DFT results

Q: What does PET-OMat-S (machine-learned potential) give for K2Ca2AsP in P-4m2, no. 115?
A: The V/N is 32 Å³ per atom.

Q: What does SevenNet-0 (machine-learned potential) give for Ta2Ti4C3 in P3m1, no. 156?
A: The G_H is 70.64 GPa, the VRH-averaged elastic modulus E is 185.3 GPa, the elastic stiffness c11 is 326.3 GPa, the elastic stiffness c12 is 111.0 GPa, the elastic stiffness c13 is 93.46 GPa and the elastic stiffness c33 is 246.1 GPa.

Task: estimate the mBEEF result for P2S2Se in Immm, no. 71 (remark: doubtful: it includes the strain energy of another functional's geometry).
Answer: E_f 0.4 eV per atom

Q: What does DFT (r2SCAN) give for MgNiPtZn in F-43m, no. 216 (remark: doubtful: the cells may be in different spin or electronic states, so their differences needn't come from the stated change)?
A: The near-Fermi-level density of states (DOS, window half-width ≈ 0.2 eV) is 0.456 states/eV per atom, the average Fermi velocity is 5.545 10⁵ m/s, the ħω_p (directional average) is 6.116 eV and the direction-averaged ρλ is 9.417 10⁻¹⁶ Ω m².

Task: estimate the SG4 result for ZrNbWAl9 in Fmm2, no. 42.
Answer: near-Fermi-level density of states (DOS, window half-width ≈ 0.4 eV) 0.212 states/eV per atom

Q: What does RPA@r2SCAN give for LiInO2 in P3m1, no. 156 (remark: doubtful: it includes the strain energy of another functional's geometry)?
A: The E_f is -2.0 eV per atom.

Q: What does PBE0+SOC give for CsPbO6I in P312?
A: The theoretical bandgap energy is 3.9 eV.

Task: estimate the hybrid DFT (HSE06) result for CdAl4P4Te in R3m (on the lattice of CdAl4P4Se).
Answer: theoretical lowest direct band-gap energy E_dir 1.712 eV

Q: What does r2SCAN+D4 give for HP1-SiS2?
A: The theoretical bandgap energy is 3.5 eV.

Q: What does DFT (r2SCAN) give for MgCu2SiS2Se2 in C2?
A: The E_f is -0.7 eV per atom.

Task: estimate the WC result for NbV2Mo3 in C2/m, no. 12.
Answer: near-Fermi-level density of states (DOS, window half-width ≈ 0.2 eV) 0.777 states/eV per atom

Q: What does HSE12s give for HfAu5Al in P4/mmm (on the lattice of HfPt5Al)?
A: The theoretical bandgap energy is 0.0 eV.

Q: What does DFT (r2SCAN) give for YCu3Ge in P4mm, no. 99?
A: The ρ_calc is 7.191 g cm⁻³, the ⟨d_NN⟩ is 2.518 Å, the unit-cell parameter a is 4.008 Å, the cell parameter along the c axis is 5.063 Å and the average distance from the Cu site to the atoms in its nearest-neighbour shell is 2.726 Å.

Q: What does HSE12 give for SrZn3Ga in I4mm, no. 107?
A: The theoretical bandgap energy is 0.0 eV.

Q: What does PET-OMat-S (machine-learned potential) give for ScCo2Sn in Fm-3m, no. 225?
A: The V/N is 15 Å³ per atom.
Experiment gives ScCo2Sn (Fm-3m) a volume of 14.81 Å³/atom (diffraction).

Q: What does SevenNet-0 (machine-learned potential) give for BaPdBiO6 in P312, no. 149?
A: The G_H is 28.98 GPa, the VRH-averaged elastic modulus E is 77.35 GPa, the elastic stiffness c11 is 138.5 GPa, the elastic stiffness c12 is 79.22 GPa, the elastic stiffness c13 is 49.93 GPa and the elastic stiffness c33 is 92.84 GPa.